Simulation summary

Compound	Space group	System	Theory	Remark	Result	expt.
pyrochlore yttrium dititanate	-	-	DFT (r2SCAN)	-	low-frequency dielectric constant 216.4	-
β-BFO	-	-	r2SCAN+U	-	ΔHf -1.51 eV/atom	-
Mo3B4	Immm	-	DFT (PBEsol)	-	calculated band gap Eg 0.00 eV	-
tetragonal SnZrO4	I41md	-	DFT (r2SCAN)	-	shear modulus 95 GPa; modulus of elasticity 247 GPa	-
BiO2	C2/c	-	hybrid DFT (HSE06)	-	calculated band gap Eg 2.34 eV	band gap 2.0 eV (powder)
rhombohedral Al3YGe3	R-3	-	Meep, on r2SCAN	-	dense-line contrast of the mask 91.6 %; two-pitch best-focus delta of the mask 14.8 nm	-
monoclinic Mn4CsO8	Cm	-	DFT (r2SCAN)	-	largest site-resolved magnetic moment 3.18 μ_B; μ0M 0.08 T; energy of the lowest non-ferromagnetic order relative to the ferromagnetic state -9 meV per magnetic atom	-
cubic magnesium peroxide	-	-	DFT (r2SCAN)	-	average volume per atom 9.4 Å³ per atom	-
wurtzite-derived Mg2SbN3	Cmc21	-	r2SCAN+rVV10 with the gap of HSE06, with independent particles	-	k_film(193 nm) 0.77; n_film(193 nm) 2.64	-
cubic BePtGe(110)	F-43m	-	DFT (r2SCAN)	-	specific surface energy 0.95 J/m^2	-
AuTi2N MAX phase	-	-	DFT (r2SCAN)	-	density ρ 9.55 g/cm3; energy above the convex hull of competing phases 38 meV/atom; cohesion energy 5.60 eV/atom; D(EF) 0.37 per eV per atom	-
monoclinic CuLiO2	C2/m	temperature: 300	r2SCAN+U	-	phonon thermal conductivity in the c direction at room temperature from the BTE with r2SCAN+U force constants 6.31 W m⁻¹ K⁻¹	-
rhombohedral CrKr2F10	R-3m	-	hybrid DFT (HSE06)	-	calculated band gap Eg 2.51 eV	-
orthorhombic ordered W0.5Mo0.5TeS	Pmn21	-	Boltzmann equation in r2SCAN+rVV10	-	off-diagonal share of the lattice thermal conductivity at room temperature from r2SCAN Boltzmann transport 0.00 %; mean fractional phonon linewidth ⟨Γ/ω⟩ at room temperature from vdW-corrected r²SCAN 0.6 %	-
tetragonal MoCu2O4	I-4	-	r2SCAN+U	-	ΔHf -1.25 eV/atom	-
trigonal Pt4Co3O8Cl6	P-3	-	r2SCAN+U+rVV10	-	density ρ 6.23 g/cm3; energy above the convex hull of competing phases 78 meV/atom	-
monoclinic TiNiTl2O6	P21/c	-	r2SCANh	-	calculated smallest direct gap 1.53 eV; density ρ 9.06 g/cm3; energy above the convex hull of competing phases 48 meV/atom	-
orthorhombic PrBaKTeS2	Cmcm	-	hybrid DFT (HSE06)	4f levels left out	calculated band gap Eg 1.22 eV	-
orthorhombic MgBa2P2	Pnma	-	DFT (r2SCAN)	-	net magnetization 0.00 μB/atom	-
orthorhombic ordered Hf0.5Ti0.5O2(111)	Pca21	-	DFT (r2SCAN)	-	specific surface energy 1.19 J/m^2	-
rhombohedral SbAs2Se2	R-3m	-	vdW-DF-cx	-	average volume per atom 23.5 Å³ per atom	-
orthorhombic Ga3LaSrO7	Cmm2	wavelength: 193, thickness: 1200, diameter: 40, bias: 3, gap: HSE06, bands: semilocal	AMSET (on r2SCAN's bands)	-	electron drift mobility in the photodiode 42.5 cm²/Vs; hole mobility in the photodiode 2.7 cm²/Vs	-
orthorhombic Cs7O2I3	Cmmm	-	r2SCAN+rVV10	-	average volume per atom 40.4 Å³ per atom	-
ScMnCo4Al2	R-3m	-	DFT (r2SCAN)	-	density ρ 6.64 g/cm3; energy above the convex hull of competing phases 37 meV/atom; cohesion energy 4.53 eV/atom; D(EF) 0.32 per eV per atom	-